Task: estimate the PET-OMAD-S (machine-learned potential) result for lutetium scandium aluminum oxide (Lu2ScAlO6) (space group I4/m, no. 87) (at 4 GPa).
Answer: atomic volume 10.8 Å³ per atom

Q: What does RPBE give for MoGeSi (space group I4mm, no. 107)?
A: The atomic volume is 14.7 Å³ per atom.

Q: What does SevenNet-0 (machine-learned potential) give for Mg2TiGeO6 (space group R3, no. 146)?
A: The atomic volume is 10.3 Å³ per atom.

Task: estimate the r²SCAN result for tantalum vanadium nitride (TaV2N3) (space group I4/mmm, no. 139).
Answer: atomic volume 9.5 Å³ per atom

Task: estimate the PBE result for GaBP2 (space group P-4m2).
Answer: atomic volume 16.2 Å³ per atom

Task: estimate the PBEsol result for tetragonal rutile SnO2 (started as Imma).
Answer: atomic volume 12.2 Å³ per atom
Experimentally, it has a volume of 11.91 Å³/atom (diffraction).

Task: estimate the PBE+D3(BJ) result for SnSb2O6 (space group R3) (+0.5% uniaxial strain along [11-20]).
Answer: atomic volume 15.0 Å³ per atom

Task: estimate the rev-vdW-DF2 result for Al4Se3S (space group P3m1, no. 156).
Answer: atomic volume 24.4 Å³ per atom

Task: estimate the Stillinger-Weber (force field) result for Cd6S3SeTe2 (space group P3m1, no. 156).
Answer: atomic volume 28.1 Å³ per atom

Task: estimate the MACE-MPA-0 (machine-learned potential) result for hafnium zirconium oxide (Hf3ZrO8) (space group Cmmm, no. 65) (at 15 GPa).
Answer: atomic volume 10.4 Å³ per atom

Q: What does rSCAN give for Zn2SSe (space group P3m1, no. 156)?
A: The atomic volume is 21.0 Å³ per atom.

Q: What does PBE give for Ti4ZnGeC2 (space group P-6m2) (-1% biaxial strain in the (10-10) plane)?
A: The atomic volume is 13.5 Å³ per atom.